MgVF6 [R-3], O_F defect, 1 in 24 by r²SCAN (remark: doubtful: the cells may differ in a second way, such as a distortion that only some of them made, so their differences needn't come from the stated change) → average DOS within approximately ±0.4 eV of the Fermi level 0.120 states/eV per atom
Co2NiAgAl4 [Cmmm], Al_Ni⁰ defect, 32-atom cell by PBEsol → average DOS within approximately ±0.4 eV of the Fermi level 0.481 states/eV per atom
NiCuTe [F-43m] by r²SCAN → average DOS within approximately ±0.4 eV of the Fermi level 0.521 states/eV per atom
In3SbSe2 [I4/mmm], neutral Sb vacancy, 30-atom cell by r²SCAN+SOC → average DOS within approximately ±0.4 eV of the Fermi level 0.270 states/eV per atom
Nb3In [Pm-3n], vanadium-on-indium substitution, 25% V by HISS → average DOS within approximately ±0.4 eV of the Fermi level 0.804 states/eV per atom
ZrTe2 [P63mc] by r²SCAN → average DOS within approximately ±0.4 eV of the Fermi level 0.237 states/eV per atom
CrMoCN [P-3m1] by LAK → average DOS within approximately ±0.4 eV of the Fermi level 0.384 states/eV per atom
CaCu2In [Pmma], O_i⁰ defect, 32-atom cell by r²SCAN → average DOS within approximately ±0.4 eV of the Fermi level 0.363 states/eV per atom
VMoMn4 [F-43m] by HSE06 → average DOS within approximately ±0.4 eV of the Fermi level 0.772 states/eV per atom
Ca2YAu2AgIn3 [Cm], Cd substituting for Ca, 1 in 6 by HSE06 → average DOS within approximately ±0.4 eV of the Fermi level 0.392 states/eV per atom
W2Ir9Pd [P4/mmm] by HSE06 → average DOS within approximately ±0.4 eV of the Fermi level 0.449 states/eV per atom
NiAgIn4 [P4/mmm] by HSE06 → average DOS within approximately ±0.4 eV of the Fermi level 0.332 states/eV per atom
CaPtGeSi2 [I4mm] by BLYP → average DOS within approximately ±0.4 eV of the Fermi level 0.286 states/eV per atom
In4GaAsSb4 [R3m], As_In⁰ defect (site 1 of 4), 30-atom cell by PBEsol → average DOS within approximately ±0.4 eV of the Fermi level 0.126 states/eV per atom
Hf12NiPd11Ga12 [P3] by r²SCAN+rVV10 → average DOS within approximately ±0.4 eV of the Fermi level 0.364 states/eV per atom
V3Te2 [I4/mmm], Se substituting for Te, 1 in 10 by HSEsol → average DOS within approximately ±0.4 eV of the Fermi level 0.534 states/eV per atom
Pd3Ge [I4/mcm] by HSEsol → average DOS within approximately ±0.4 eV of the Fermi level 0.188 states/eV per atom
SrCuTeO6 [P312] by r²SCAN → average DOS within approximately ±0.4 eV of the Fermi level 0.286 states/eV per atom, degree of spin polarisation around EF 92.16 %, maximum site-projected spin moment 0.543 μB
Ti5Pd3 [P4/mmm], Pd_Ti⁰ defect (site 2 of 3), 32-atom cell by PBEsol → average DOS within approximately ±0.4 eV of the Fermi level 1.048 states/eV per atom
TiTaWRu [P4mm] by r²SCAN+rVV10 → average DOS within approximately ±0.4 eV of the Fermi level 0.533 states/eV per atom
Ni6ZnAl8 [R-3], Cd_Al defect (11-fold site), 1 in 16 by rMS-RPBEl → average DOS within approximately ±0.4 eV of the Fermi level 0.351 states/eV per atom
MoN [P63/mmc] by optB88-vdW → average DOS within approximately ±0.4 eV of the Fermi level 0.419 states/eV per atom
Pd3Bi3Sb [R-3] by r²SCAN → average DOS within approximately ±0.4 eV of the Fermi level 0.455 states/eV per atom
Hf2ZrIrAu2Al3 [Amm2], Nb_Zr defect, 1 in 4 by MS1 → average DOS within approximately ±0.4 eV of the Fermi level 0.501 states/eV per atom
Sr5Ag2In [Fmmm], La substituting for Sr (9-fold site), 1 in 20 by r²SCAN+SOC → average DOS within approximately ±0.4 eV of the Fermi level 0.786 states/eV per atom
Ni5B3 [Fmmm], Fe_Ni defect (15-fold site), 1 in 20 by PBEsol → average DOS within approximately ±0.4 eV of the Fermi level 0.525 states/eV per atom, degree of spin polarisation around EF -3.10 %, total spin magnetic moment of the cell 0.867 μB, maximum site-projected spin moment 0.879 μB
MnRu5 [Amm2] by PBEsol → average DOS within approximately ±0.4 eV of the Fermi level 0.904 states/eV per atom
GdCrO4 [I41/amd] by r²SCAN → average DOS within approximately ±0.4 eV of the Fermi level 0.381 states/eV per atom, degree of spin polarisation around EF 99.97 %, maximum site-projected spin moment 6.765 μB; vs measured: ordered moment = 6.8 μB (for Gd, 2 K, neutron powder diffraction)
ScHf2Al3 [Imma] by r²SCAN+SOC → average DOS within approximately ±0.4 eV of the Fermi level 0.698 states/eV per atom
ZrPt5Zn4 [P4/mmm], neutral Pt interstitial, 40-atom cell by GAM → average DOS within approximately ±0.4 eV of the Fermi level 0.360 states/eV per atom
Y3Si4 [Cmcm] by PBEsol → average DOS within approximately ±0.4 eV of the Fermi level 0.383 states/eV per atom, G_VRH 59.71 GPa, polycrystalline Young's modulus (Hill) 144.9 GPa, Voigt-Reuss-Hill Poisson ratio ν_VRH 0.214
CuCo2Te4 [I41/amd], Br_Te defect, 1 in 16 by HSE06 → average DOS within approximately ±0.4 eV of the Fermi level 0.212 states/eV per atom